DFT results

Compound; Symmetry; experimental value; Theory; Result
PtTiAs; P-62m, No. 189; -; r2SCAN+rVV10; "mass density 11.11 g/cm³; energy relative to competing phases 185 meV atom⁻¹; E_coh per atom 5.47 eV atom⁻¹; density of states at the Fermi level 0.30 per eV per atom"
CsMnPt2; I-42d; -; PBE; magnetization M 0.0 μB/atom
BaLuCuSe3; Cmcm; -; HSEsol; enthalpy of formation -1.8 eV atom⁻¹
Tl₃NaSe₄; I422, No. 97; -; r2SCAN; volume per atom 28 A^3/atom
AcLaNa₂S₄; R-3m, No. 166; -; HSE06; calculated Eg^dir 3.75 eV
ordered K₁.₂₅Na₀.₇₅S; P-42m, No. 111; -; PBEsol, harmonic; "lowest Γ-point optical phonon frequency (PBEsol, negative if imaginary) 73 cm-1; PBEsol maximum zone-center phonon frequency without the nonanalytic term 212 cm-1; lowest phonon frequency at cell-doubling q-points (PBEsol, negative if imaginary) 46 cm-1; PBEsol frequency of the most unstable phonon mode (negative, or 0 if no mode is unstable) 0 cm-1; PBEsol highest phonon frequency ω_max 252 cm-1; average phonon frequency (PBEsol) 138 cm-1"
ThTc2Ru2B4; P42; -; r2SCAN; magnetization M 0.0 μB/atom
MoV₂O₈; P-3m1, No. 164; -; HSE06; calculated Eg^dir 2.62 eV
perovskite RbMnF3; Pm-3m; refractive index = 1.483 (powder, at 589 nm, grain immersion); PBEsol, on the structure from r2SCAN, of the electrons alone; "refractive index n (PBEsol) 1.664; Δn (PBEsol) 0.000"
HgAu₂Cs₂; Ibam, No. 72; -; PBE; enthalpy of formation -0.3 eV atom⁻¹
InBeCuS₃; Cc, No. 9; -; r2SCAN; volume per atom 19 A^3/atom
BiTlCs₂Sb₂; Cmcm, No. 63; -; r2SCAN+rVV10; volume per atom 38 A^3/atom
Bi₂CuGd₂; P6₃mc, No. 186; -; r2SCAN; "mass density 9.77 g/cm³; energy relative to competing phases 131 meV atom⁻¹; E_coh per atom 4.04 eV atom⁻¹; density of states at the Fermi level 0.32 per eV per atom"
Al₂C₃N₆; C2/m, No. 12; -; r2SCAN; enthalpy of formation -0.5 eV atom⁻¹
AgEu; Pnma, No. 62; -; PBE; "mass density 7.37 g/cm³; energy relative to competing phases -27 meV atom⁻¹; E_coh per atom 2.56 eV atom⁻¹; density of states at the Fermi level 0.84 per eV per atom"
Li7Cr2Mn4P6; P1; -; r2SCAN; enthalpy of formation -0.7 eV atom⁻¹